| Crystal | Space group | System | Method | Theoretical band gap [eV] | expt. |
|---|---|---|---|---|---|
| Ti2PtCo | P4/mmm | - | RPBE | 0.00 | - |
| 3C-silicon carbide | F-43m, No. 216 | uniaxial [110] strain of +3% | HSE06@PBE | 1.99 | unstrained SiC (3C, F-43m): band gap 2.2 eV (bulk) |
| AlGaCu2O4 | P-3m1, No. 164 | - | HSE06 | 2.87 | CuAl0.5Ga0.5O2 (alloy, R-3m): band gap 2.84 eV (optical absorption) |
| NaO | Immm | -2.4% biaxial strain in the (010) plane | PBEsol | 1.76 | - |
| TiZr2HfO8 | Amm2, No. 38 | under an applied pressure of 4 GPa | PBE | 2.74 | - |
| CuGaF4 | Cmmm | - | MS2 | 0.00 | - |
| VMo2GeSi5 | Cm | - | revTPSS | 0.00 | - |
| Bi2Sn2Ni3 | C2/m, No. 12 | (001) in-plane biaxial strain of +4.5% | LDA | 0.00 | - |
| NiPtV | C2/c, No. 15 | ε_biax = +2.4% in the (001) plane, all other strains zero | PBE | 0.00 | - |
| NbTaSb2O10 | Pm, No. 6 | (100) in-plane biaxial strain of +1.5% | PBE | 0.84 | - |
| SnNbTe4 | P2/m, No. 10 | - | r2SCAN | 0.00 | - |
| BaAlSiH | P3m1 | - | GW (G₀W₀@LDA) | 0.95 | - |
| SnC | P63mc | at 16 GPa | HSE06@PBE | 2.33 | - |
| Ca2GaSb | Amm2 | - | PBE | 0.00 | - |
| ZnMgO2 | R-3m, No. 166 | (0001) in-plane biaxial strain of +2% | HSE06@PBE | 3.98 | ZnMgO2 (alloy, P63mc): band gap 4.5 eV (film) |
| Th3Si2 | P4/mbm, No. 127 | - | r2SCAN | 0.00 | - |
| zincblende gallium phosphide | - | (001) in-plane biaxial strain of -3% | HSE06@PBE | 1.98 | unstrained GaP (sphalerite, F-43m): band gap 2.24 eV (298 K) |
| CuPt-ordered AlInP2 | - | under an applied pressure of 2 GPa | HSE06@PBE | 2.01 | Al0.5In0.5P (alloy, F-43m): smallest direct gap 2.69 eV (film, 5 K) |
| Zn3Mg3S5Se | P3m1, No. 156 | - | HSE06@PBE | 2.88 | - |
| ZnO (zinc oxide) | F-43m, No. 216 | - | GW (G₀W₀@PBE) | 1.70 | band gap 3.27 eV (zinc blende) |
| cubic SrTiO3 | Pm-3m | +2% biaxial strain in the (111) plane, other dimensions held | HSE06 | 3.01 | unstrained SrTiO3 (Pm-3m): band gap 3.2 eV (298 K) |
| Al4NiRhRuCu | Pmm2, No. 25 | - | r2SCAN | 0.00 | - |
| WTiAs2 | Imm2, No. 44 | (010) in-plane biaxial strain of +1% | HSEsol | 0.00 | - |
| RhIr | P4/mmm, No. 123 | (001) in-plane biaxial strain of -0.75% | PBE | 0.00 | - |